formula; symmetry; system; method; result; observed
tetragonal CdZn2GeAs2S2; I-4m2, No. 119; -; r2SCAN meta-GGA; "density ρ 4.92 g/cc; energy above the lowest-energy combination of other phases 19 meV per atom; cohesive energy per atom 2.98 eV/atom"; -
trigonal Mg3B14C6N8; P-3, No. 147; -; r2SCAN meta-GGA; heat of formation -0.71 eV/atom; -
Au2Nb4N3; R-3m; (0001) surface, slab: large; RPBE; "DFT-RPBE adsorption energy E_ads of H 0.09 eV; *OH adsorption energy ΔE from RPBE 0.74 eV; ΔE_H* − ΔE_OH* from RPBE -0.65 eV"; -
rhombohedral Na2Pb(OH)6; R-3, No. 148; -; r2SCAN+rVV10; "shear modulus G 23 GPa; Young's modulus 57 GPa"; -
C14 W2Co3Si; -; (0001) facet; r2SCAN meta-GGA; surface energy per unit area 2.94 J m⁻²; -
orthorhombic AgScCl4; Cmmm, No. 65; -; r2SCAN meta-GGA; "density ρ 3.25 g/cc; energy above the lowest-energy combination of other phases 28 meV per atom; cohesive energy per atom 3.83 eV/atom"; -
α-cristobalite SiO2; -; -; r2SCAN meta-GGA; calculated electronic band gap 6.33 eV; SiO2 (phase not stated): band gap = 9.0 eV (indirect)
orthorhombic Zn2I3F; Cmc21, No. 36; -; HSE06 hybrid DFT; "calculated Eg (direct) 4.55 eV; density ρ 3.32 g/cc"; -
VF4; C2/c; -; r2SCAN+U+rVV10; volume per atom 12.8 Å³/atom; VF4 (P21/c): volume = 12.83 Å³/atom (diffraction)
tetragonal Pt4HgCdB2; I-42m, No. 121; -; DFT (PBEsol); heat of formation -0.17 eV/atom; -
trigonal ordered BeTe0.25Se0.75; P3m1, No. 156; -; r2SCAN+rVV10; calculated electronic band gap 2.14 eV; -
L10 FePd; -; -; r2SCAN meta-GGA; "highest magnetic moment on any atom 3.27 μ_B; saturation magnetization 1.49 T; absolute DOS spin polarization at EF 59 %; energy of the lowest non-ferromagnetic order relative to the ferromagnetic state 88 meV per magnetic atom"; "ordered moment = 3.01 μB (for Fe, extrapolated from room temperature to 0 K, by neutron diffraction); FePd (L1_0, P4/mmm): saturation magnetisation = 1.382 T (298 K)"
wurtzite ZnO; P63mc, No. 186; -; r2SCAN meta-GGA; "density ρ 5.70 g/cc; energy above the lowest-energy combination of other phases -968 meV per atom; cohesive energy per atom 3.77 eV/atom"; density = 5.68 g/cm³ (zincite, specific gravity), cohesive energy = 728.18 kJ/mol (atomisation enthalpy at 298 K)
orthorhombic RbCu2VS4; Ama2, No. 40; start: r²SCAN; GW (G0W0 from r2SCAN); calculated electronic band gap 2.02 eV; band gap = 1.45 eV (optical measurement)
Sc3Hf3Hg2PbB8N; P3m1; no spin; r2SCAN meta-GGA; "density ρ 9.71 g/cc; cohesive energy per atom 5.87 eV/atom; DOS at the Fermi level 0.186 per eV per atom"; -
monoclinic Ca2Al6O11; C2/m, No. 12; (110) facet; r2SCAN meta-GGA; surface energy per unit area 1.18 J m⁻²; -